Computed values

Y2In3AlN6 in Cm, on the lattice of Y2Sc3AlN6 | r²SCAN | electron effective mass m*: 0.13 m_0
InPS₄ in I-4, tetragonal, 1 GPa | HSE06@PBE | calculated lowest direct band-gap energy E_dir: 3.469 eV [expt.: InPS4 (I-4) at ambient pressure: band gap 3.44 eV]
NbOI₂ in C2, monoclinic | r2SCAN+rVV10 | atomic volume: 27.1 A^3/atom
ordered Hf₀.₅Zr₀.₅O₂ in Pmmn, orthorhombic, 4.5 GPa | GGA-PBE | electron effective mass m*: 0.89 m_0
BiPO₄ in Cmcm, orthorhombic, biaxially strained by +0.75% in the (010) plane | GGA-PBEsol | calculated lowest direct band-gap energy E_dir: 4.045 eV
TiSi₂O₆ in C222, orthorhombic | MACE-MPA-0 (machine-learned potential) | atomic volume: 15.9 A^3/atom
WMoO6, sheet, -2% biaxial strain in its plane | GGA-PBEsol (remark: doubtful) | vacuum work function: 8.37 eV
Mg₂ZrSiO₆ in R3, rhombohedral, at the lattice parameters of Mg₂TiSiO₆ | r²SCAN (remark: doubtful) | electron effective mass m*: 2.28 m_0
Al4SbAs3 in P3m1 | LDA | second-order elastic constant C13: 33.05 GPa | second-order elastic constant C33: 144.4 GPa | second-order elastic constant C44: 30.80 GPa | ν (Hill average): 0.265 | empirical Vickers hardness estimate: 5.769 GPa | polycrystalline longitudinal elastic wave velocity v_l: 5.484 km/s
ordered Mg₀.₅Zn₀.₅O in R3m, rhombohedral, biaxially strained by +2.4% in the (0001) plane | RPBE | atomic volume: 13.1 A^3/atom
NiPS₃ in C2/m, monoclinic, biaxially strained by -0.75% in the (001) plane | r2SCAN0 | calculated energy band gap: 4.09 eV [expt.: unstrained NiPS3 (monoclinic, C2/m): optical gap 1.6 eV]
K2Be2AsSb in P-6m2 | GGA-PBEsol (remark: doubtful) | total (electronic + ionic) dielectric constant: 10.6
ordered Cd₀.₅Hg₀.₅S in P3m1, trigonal, biaxially strained by +0.8% in the (10-10) plane | GGA-PBE | calculated energy band gap: 0.22 eV
GeSb₂Se₂Te₂, nanosheet | LDA (remark: doubtful) | ionisation energy: 5.23 eV
W₂HfS₃Se₃, nanosheet | GGA-PBE | calculated energy band gap: 0.44 eV
Cs₃Bi in Fm-3m, cubic, 2 GPa | GW (G0W0 from PBE) | calculated energy band gap: 1.60 eV [expt.: Cs3Bi (phase not stated) at ambient pressure: band gap 0.5 eV]
Cr4TiVC4 in C2/m, on the lattice of Cr4HfVC4 | LDA | net magnetization: 0.00 μ_B/atom
Pt₄AlTlP₃I₃ in P3m1, trigonal, ε_[0001] = -3%, uniaxial | GGA-PBEsol | cell length a: 7.402 Å | c-axis lattice parameter: 5.346 Å | mass density: 9.723 g/cm^3 | mean NN distance: 2.513 Å | shortest Tl–neighbor distance in the first coordination shell: 2.877 Å | d_max from Tl to its first coordination shell: 2.954 Å
TiTaCo₈Cu₂ in R3m, rhombohedral, [0001] axis strained by -3%, remaining dimensions unchanged | vdW-DF-C09 (remark: doubtful) | net magnetization: 0.44 μ_B/atom
Cd4SSeTe2 in P3m1, -0.75% biaxial strain in the (0001) plane | r²SCAN | strain perpendicular to the (0001) plane: 0.649 %
Fe₂SbO₅ in I4₁/amd, tetragonal | GGA-PBEsol | mass density: 4.864 g/cm^3 | mean NN distance: 1.958 Å | cell length a: 5.728 Å | c-axis lattice parameter: 13.04 Å | average of the 4 shortest interatomic distances from the Sb site: 1.894 Å
Al4PAsSb2 in R3m | GGA-PBE | ΔH_f: -0.30 eV per atom
In2Ga3AlN6 in Pm | mBJ | electron effective mass m*: 0.19 m_0
Sr₂H₂ClBr in P4mm, tetragonal, 8 GPa | HSE06@PBE | calculated lowest direct band-gap energy E_dir: 4.439 eV
InCu₂Sb in P-6m2, hexagonal | vdW-DF-cx | atomic volume: 18.8 A^3/atom
CaOsO₂Se in P4/mmm, tetragonal, 12 GPa | LDA | atomic volume: 14.2 A^3/atom
hcp Cu, biaxially strained by +1.2% in the (11-20) plane | ADP (force field) | atomic volume: 11.9 A^3/atom [expt.: unstrained Cu (Fm-3m): volume 11.81 Å³/atom (diffraction)]
NbWMo₂S₈ in P3m1, trigonal, (0001)-plane biaxial strain: +2.25%, cell clamped out of plane | LDA (remark: doubtful: the average over energy may be far from the value at the Fermi level itself, and can even change the other way) | DOS near E_F (about ±0.4 eV): 0.194 states/eV per atom
HfTiV2O8 in P2, at 3 GPa | GGA-PBEsol | net magnetization: 0.17 μ_B/atom
ordered Ba₀.₅Ca₀.₅SnO₃ in P4/mmm, tetragonal | SevenNet-l3i5 (machine-learned potential) (remark: without LO-TO splitting) | highest phonon wavenumber at q = 0 (without LO–TO splitting): 752 cm⁻¹
ZnAl₂S₄, nanosheet | HSE06@PBE | conduction band minimum below the vacuum level: 3.17 eV
Ge₂SbAuTe₅ in P3m1, trigonal | rev-vdW-DF2 | DOS near E_F (about ±0.2 eV): 0.611 states/eV per atom